First-principles data

PBE gives trigonal copper magnesium tin sulfide [P-3m1, no. 164] (at p = 6 GPa) a change in volume of -11.94 %.

In experiments on InTe (Fm-3m), the volume is 29.22 Å³/atom (diffraction). AM05 gives orthorhombic indium monotelluride [Pnnm, no. 58] (remark: doubtful: it relaxed to a cell whose proportions differ from the given one's by over 8%) a volume of 30.4 Å³ per atom.

r2SCAN predicts that trigonal ordered Cd0.5Hg0.25Zn0.25Te [P3m1, no. 156] (P3m1 ordering, 40% unlike pairs) has a volume of 33.7 Å³ per atom.

PET-OMat-S (machine-learned potential) predicts that rhombohedral CrFeO3 [R32, no. 155] (under biaxial strain of +2.25% in the (11-20) plane, other dimensions fixed) has an energy relative to the unstrained cell of 13.79 meV/atom and a mean in-plane stress, positive in tension of 8.977 GPa.

PBEsol predicts that orthorhombic Ta3W5 [Pmmm, no. 47] has a volume of 16.3 Å³ per atom.

PBE+D3(BJ) predicts that tetragonal GePb3 [P-4m2, no. 115] (at p = 2 GPa) (remark: doubtful) has a mean Fermi velocity of 5.859 10⁵ m/s.

Experiment gives Nb (Im-3m) a shear modulus of 38.25 GPa (polycrystal, averaged literature data, extrapolated to 0 K with empirical linear temperature law), a Young's modulus of 105 GPa (bcc), a C11 of 246 GPa (single crystal, 300 K) and a C12 of 134.5 GPa (bcc, single crystal, 300 K, adiabatic). RPBE gives Nb [Im-3m] a density of states within about 0.2 eV of the Fermi level of 1.567 states/eV per atom, a mean Fermi velocity of 5.419 10⁵ m/s, a shear modulus (Hill average) of 27.21 GPa, a Young's modulus (Hill average) of 77.40 GPa, an elastic constant C11 of 236.7 GPa and an elastic constant C12 of 130.1 GPa.

r2SCAN predicts that hexagonal ordered CdCl1.5Br0.5 [P-6m2, no. 187] (remark: doubtful) has a hole mass (harmonic mean over directions) of 3.360 m_e.

PBE gives orthorhombic Zn3Cd3STe5 [Pmmm, no. 47] (remark: doubtful) a density of states within about 0.4 eV of the Fermi level of 0.317 states/eV per atom.

LDA predicts that orthorhombic ZrTi2NbSi8 [Amm2, no. 38] has a density of states within about 0.4 eV of the Fermi level of 0.344 states/eV per atom.

GFN1-xTB (tight binding) gives GeBi4Te7 [P-3m1] (+2% biaxial strain in the (0001) plane) an energy relative to the unstrained cell of 3.490 meV/atom and a mean in-plane stress, positive in tension of 0.955 GPa.

HSE06@PBE gives Bi2WO6 [Aea2] (-0.8% uniaxial strain along [001]) a calculated band gap of 3.31 eV.

PET-OMAD-S (machine-learned potential) gives hexagonal AuBiS2 [P-6m2, no. 187] an elastic constant C11 of 43.58 GPa, an elastic constant C12 of 42.04 GPa, an elastic constant C13 of 49.20 GPa, an elastic constant C33 of 212.4 GPa and an elastic constant C44 of -1.01 GPa.

optB88-vdW predicts that orthorhombic ordered RbCl0.6Br0.4 [Immm, no. 71] has an electron effective mass of 0.40 electron masses.

PBE predicts that monoclinic LiFeS2 [C2/m, no. 12] (remark: doubtful) has a density of states within about 0.4 eV of the Fermi level of 0.722 states/eV per atom.

LDA gives rhombohedral BaHgO2 [R-3m, no. 166] (under uniaxial strain of +1.6% in the [1-100] direction) an electron effective mass of 0.54 electron masses.

As measured, unstrained Si (4-layer polytype, P63/mmc) has a highest zone-centre phonon of 516 cm⁻¹ (powder, Raman at room temperature). PET-OMAD-S (machine-learned potential) gives 2H-silicon (under uniaxial strain of +2.4% in the [0001] direction) (remark: without LO-TO splitting) a highest zone-center phonon of 495 cm⁻¹.

In the lab, unstrained AgAlTe2 (chalcopyrite, I-42d) shows a band gap of 2.27 eV (300 K). HSE06@PBE predicts that chalcopyrite silver aluminum telluride (biaxially strained by +0.8% in the (001) plane) has a calculated smallest direct gap of 1.827 eV.

r2SCAN gives HgMnTe2 [P-3m1] a magnetic moment of 0.77 μB per atom.

HSE06 predicts that a two-dimensional crystal of TiSnS4 (in-plane strain: -1%, biaxial) has an ionization energy of 6.91 eV.

r2SCAN+D4 gives hexagonal ordered CuIn0.5Ga0.5O2 [P-6m2, no. 187] (under uniaxial strain of +1.5% in the [0001] direction) a calculated smallest direct gap of 1.353 eV.

PBEsol gives HfZrO4 [Pc] (-1.6% biaxial strain in the (001) plane) an energy relative to the unstrained cell of 7.213 meV/atom and a mean in-plane stress, positive in tension of -6.478 GPa.

PBE0@PBE gives LaYTa2O8 [C2] (+1.5% biaxial strain in the (001) plane) a calculated band gap of 6.77 eV.

PBEsol predicts that monoclinic Cs2PbSe3 [C2/m, no. 12] (at p = 3 GPa) (remark: doubtful: the gap is so narrow that the bands may be inverted) has a hole mass (harmonic mean over directions) of 0.515 m_e.